compound  space group  system  method  volume [Å³/atom]  measured
C₃H₉ClSi  P2₁/m, monoclinic  -  rVV10  10.6  volume = 11.72 Å³/atom (157 K, diffraction)
chalcopyrite CuAlS2  I-42d  -1% biaxial strain in the (001) plane  DFT (PBEsol)  17.9  unstrained CuAlS2 (I-42d): volume = 18.57 Å³/atom (diffraction)
Ga₄Pd₂Sc  R3̄m, rhombohedral  -2% axial strain in the [112̄0] direction  DFT (PBEsol)  16.3  -
In₈NiSc₂  P4/mmm, tetragonal  -  r²SCAN+rVV10  21.4  -